crystal & symmetry & system & functional & remark & result & measured \\
\hline
orthorhombic AuTa & Cmme, No. 67 & pressure: 10 GPa & MACE-MPA-0 (machine-learned potential) & doubtful: it relaxed to a cell whose proportions differ from the given one's by over 8% & lowest q = 0 optical phonon frequency ν$_{opt}$ (minus sign if imaginary) 47.17 cm^-1 & - \\
tetragonal NbTiCN & P4mm, No. 99 & - & SOGGA & - & mean density of states in a window of roughly ±0.2 eV centred on E$_F$ 0.379 states/eV per atom & - \\
rhombohedral WCsBr$_6$ & R$\bar{3}$m, No. 166 & (0001) plane strained biaxially by +1.5% & PBEsol & - & volume 33.9 Å3/atom & - \\
tetragonal CuRh$_2$Hf & P4/mmm, No. 123 & - & PBEsol & - & volume 14.3 Å3/atom & - \\
MoNiGe & Imma & - & PBEsol & - & K$_0$ 237 GPa & - \\
trigonal AlY$_3$Mg$_2$ & P$\bar{3}$m1, No. 164 & - & PBEsol & - & elastic stiffness constant C$_{33}$ 120.6 GPa; elastic stiffness constant C$_{44}$ 27.07 GPa; Drude plasma energy ħω_p averaged over directions 3.016 eV; ω$_p$ (basal plane) 3.070 eV; intraband plasma energy for polarisation parallel to the c axis 2.907 eV; orientationally averaged ρλ figure of merit 16.75 10⁻¹⁶ Ω m² & - \\
trigonal W$_3$ZrS$_7$Se & P3m1, No. 156 & - & r2SCAN+rVV10 & - & mean density of states in a window of roughly ±0.4 eV centred on E$_F$ 0.350 states/eV per atom & - \\
rhombohedral In$_5$P$_4$Sb & R3m, No. 160 & - & r2SCAN+rVV10 & - & formation energy per atom -0.28 eV per atom & - \\
Ti3InN & Pm-3m & - & WC & - & calculated energy band gap 0.00 eV & - \\
ottemannite (Sn$_2$S$_3$) & - & - & HSE06 & - & calculated energy band gap 1.61 eV & band gap = 1.14 eV (powder, optical measurement) \\
cubic CuPdTiY & F$\bar{4}$3m, No. 216 & - & SevenNet-0 (machine-learned potential) & - & volume 18.4 Å3/atom & - \\
trigonal PtTiTe$_4$ & P$\bar{3}$m1, No. 164 & - & rVV10 & without LO-TO splitting & highest-frequency Γ mode without LO–TO splitting 241 cm^-1 & - \\
orthorhombic Zn$_3$MgNa$_2$Rb$_2$As$_4$ & Fmm2, No. 42 & pressure: 1.5 GPa & BEEF-vdW & - & volume 24.9 Å3/atom & - \\
tetragonal SnAgBa & P4/nmm, No. 129 & - & PBEsol & without LO-TO splitting & highest-frequency Γ mode without LO–TO splitting 140 cm^-1 & - \\
hexagonal BiPdCe & P6$_3$/mmc, No. 194 & - & PBEsol & - & volume 24.2 Å3/atom & - \\
orthorhombic Au$_2$V & Cmcm, No. 63 & - & rev-vdW-DF2 & - & magnetic moment per atom 0.00 Bohr magnetons per atom & - \\
Cd3ZnTe3S & Pmm2 & - & MACE-MPA-0 (machine-learned potential) & - & polycrystalline shear modulus in the Voigt-Reuss-Hill approximation 15.22 GPa; VRH Young's modulus 40.28 GPa; maximum phonon frequency at Γ (simulation cell) 236.6 cm^-1; ΔH$_{mix}$ relative to Cd$_3$ZnS$_4$ (Pmm2) and Cd$_3$ZnTe$_4$ (Pmm2) 34.56 meV/atom; Hill-averaged Poisson ratio 0.323; longitudinal wave velocity of the polycrystalline aggregate 3.313 km s⁻¹ & - \\
trigonal MoSi$_2$C$_3$ & P3m1, No. 156 & - & PET-OMat-S (machine-learned potential) & - & polycrystalline shear modulus in the Voigt-Reuss-Hill approximation 94.93 GPa; VRH Young's modulus 246.9 GPa; elastic stiffness constant C$_{11}$ 356.7 GPa; elastic stiffness constant C$_{12}$ 116.5 GPa; elastic stiffness constant C$_{13}$ 122.6 GPa; elastic stiffness constant C$_{33}$ 426.7 GPa & - \\
Hg2SeTe & P3m1 & +2.25% uniaxial strain along [1-100] & BEEF-vdW & without LO-TO splitting & highest-frequency Γ mode without LO–TO splitting 149 cm^-1 & - \\
tetragonal Na$_2$TeO$_4$ & I4/mmm, No. 139 & - & r²SCAN & - & volume 12.9 Å3/atom & Na2TeO4 (Pbcn): volume = 13.22 Å³/atom (diffraction) \\
cubic ZnCuCoZr & F$\bar{4}$3m, No. 216 & - & r²SCAN & - & lowest q = 0 optical phonon frequency ν$_{opt}$ (minus sign if imaginary) 156.6 cm^-1 & - \\
rhombohedral Ga$_2$InSe$_2$ & R3m, No. 160 & - & PBEsol & - & formation energy per atom -0.33 eV per atom & - \\
rhombohedral HgCd$_3$Sb$_4$As$_3$P & R3m, No. 160 & - & MACE-MPA-0 (machine-learned potential) & - & polycrystalline shear modulus in the Voigt-Reuss-Hill approximation 4.61 GPa; VRH Young's modulus 12.85 GPa; elastic stiffness constant C$_{11}$ 43.95 GPa; elastic stiffness constant C$_{12}$ 22.10 GPa; elastic stiffness constant C$_{13}$ 11.78 GPa; elastic stiffness constant C$_{33}$ 21.29 GPa & - \\
rhombohedral SnAg$_2$Sb & R3m, No. 160 & - & HSE06 & - & calculated energy band gap 0.00 eV & - \\